Computed values

When the neutral Ge self-interstitial (Ge(i)) in diamond-cubic Ge (32-atom cell, from the pure elements) is calculated with GGA-PBE, the formation energy is 3.33 eV. When a 2D sheet of HfPtS4 (space group P2/m) (1 layer) is calculated with optB88-vdW (remark: doubtful: the cell's symmetry or starting geometry may have kept it from a lower structure), the ionization energy is 6.30 eV. When Ti12In2GaSn (space group P-6m2) is calculated with PET-MAD-S 1.6 (machine-learned potential), the shear modulus (Hill average) is 48.81 GPa, the Young's modulus (Hill average) is 128.6 GPa, the elastic constant C11 is 181.2 GPa, the elastic constant C12 is 107.2 GPa, the elastic constant C13 is 64.79 GPa and the elastic constant C33 is 218.3 GPa. When In4TeSeS2 (space group P3m1) is calculated with PBE+D3(BJ), the volume is 29.1 Å³/atom. When a neutral Ga-on-In antisite (site 1 of 2) in In2AlGaS6 (space group R3) (30-atom cell, from the pure elements) is calculated with GGA-PBEsol (remark: doubtful: it includes the strain energy of another functional's geometry), the formation energy is 0.21 eV. When HfTiN2 (010) (space group Pmmn) (6.6 Å film) is calculated with GGA-PBEsol, the calculated band gap is 0.00 eV. When Ge2SnN4 (space group Pm) is calculated with MACE-MPA-0 (machine-learned potential), the formation energy is 0.04 eV/atom. We ran r2SCAN meta-GGA on B20 FeSi (001) (8.8 Å film) and found that its surface energy is 2.04 J/m2. We ran GGA-PBEsol on Nb2CN (space group P-3m1) and found that its lattice constant a is 3.014 Å and its lattice constant c is 5.428 Å. When the (10-10) surface of ZrN (space group P63/mmc) (8.2 Å film) is calculated with r2SCAN meta-GGA (remark: doubtful), the density of states within about 0.2 eV of the Fermi level is 0.318 states/eV per atom. When a neutral Au interstitial in ThAu (space group Cmcm) (24-atom cell) is calculated with r2SCAN meta-GGA, the largest shift of a host atom is 0.557 Å. When a 2D sheet of Re3Se4Cl (space group P-1) (2 layers) is calculated with DFT-LDA, the ionization energy is 6.45 eV. We ran GGA-PBE on VNbCN (space group R3m) and found that its lattice constant a is 3.060 Å and its lattice constant c is 14.90 Å. When the (100) surface of CuIn2PS2 (space group I-4m2) (6.0 Å film) is calculated with GGA-PBEsol, the mean distance to the nearest neighbour is 2.373 Å, the distance between the film's outermost nuclei is 4.623 Å and the shortest distance between two atoms is 2.225 Å. We ran GGA-PBE on the (110) surface of SrB6 (space group Pm-3m) (11.9 Å film) (remark: doubtful: the cell isn't fully relaxed) and found that its work function is 4.80 eV. When SrB6 (Pm-3m) is measured, the work function is 2.67 eV (Richardson constant 0.14 A/cm2K2). We ran PBE0 on Au substituting for Mg (Au(Mg)) (site 2 of 2) in MgTiGeO5 (space group Amm2) (1 in 6) (remark: doubtful) and found that its calculated widest gap near the Fermi level is 2.624 eV. When a neutral O monovacancy (V(O)) (next to 3 Ga and 1 Sc) in Sc2InGaO6 (space group P-3m1) (30-atom cell) is calculated with HSE06 hybrid DFT, the calculated widest gap near the Fermi level is 2.568 eV and the calculated gap between filled and empty levels is 2.568 eV. When a 2D sheet of NbSSe (space group R3m) (1 layer) is calculated with vdW-DF-cx, the density of states within about 0.2 eV of the Fermi level is 0.911 states/eV per atom. We ran GGA-PBE on CdZnTe2 (11-20) (space group R3m) (6.8 Å film) and found that its mean distance to the nearest neighbour is 2.686 Å, its distance between the film's outermost nuclei is 5.057 Å and its shortest distance between two atoms is 2.619 Å. We ran revPBE on EuTe (001) (space group Fm-3m) (6.4 Å film) and found that its net magnetic moment is 3.50 μB/atom. We ran HSE06@PBE on m-HfO2 (010) (10.3 Å film) and found that its calculated band gap is 3.29 eV. Experiment gives bulk HfO2 (monoclinic, P21/c) a band gap of 6.0 eV (approximate). When Ti substituting for Nb in AlB2-type NbB2 (space group P6/mmm) (1 in 8) is calculated with vdW-DF-C09, the density of states within about 0.4 eV of the Fermi level is 0.323 states/eV per atom. When 4H-PbI2 (space group P63mc) is calculated with PBE+D3(BJ), the lattice constant a is 4.555 Å and the lattice constant c is 14.01 Å. Experimentally, PbI2 (P63mc) has a = 4.557, c = 13.958 Å (diffraction). We ran DFT-LDA on W3Re (010) (space group Immm) (6.6 Å film) and found that its work function is 5.12 eV. When vacancy-ordered double perovskite Rb2WCl6 (111) (11.4 Å film) is calculated with GGA-PBE (remark: doubtful: it includes the strain energy of another functional's geometry), the surface energy is 0.10 J/m2. We ran GGA-PBE on the (11-20) surface of Li2TaNbO6 (space group R-3) (7.8 Å film) and found that its electron affinity is 4.20 eV. We ran revPBE on Hf2Si (101) (space group I4/mcm) (10.0 Å film) (remark: doubtful: it includes the strain energy of another functional's geometry) and found that its surface energy is 2.03 J/m2. We ran rSCAN on Ba3CaZr4O12 (space group P-42m) (remark: doubtful: it includes the strain energy of another functional's geometry) and found that its energy of mixing from BaZrO3 and CaZrO3 in the I4/mcm structure is 21.40 meV/atom. When In2TeSe (space group P4/mmm) is calculated with r2SCAN meta-GGA, the lowest optical phonon at the zone centre (negative if imaginary) is -41.05 cm⁻¹. When a neutral Si-on-Ge antisite (next to 2 Ge and 2 Si) in Ge3Si (space group Imm2) (32-atom cell, Ge-rich) is calculated with SCAN (remark: doubtful: it includes the strain energy of another functional's geometry), the formation energy is -0.14 eV. When HfWN2 (space group P-6m2) is calculated with GGA-PBEsol, the lattice constant a is 2.918 Å and the lattice constant c is 5.850 Å. When Al4TeSSe2 (space group P3m1) is calculated with r2SCAN+D4, the bulk modulus is 28 GPa.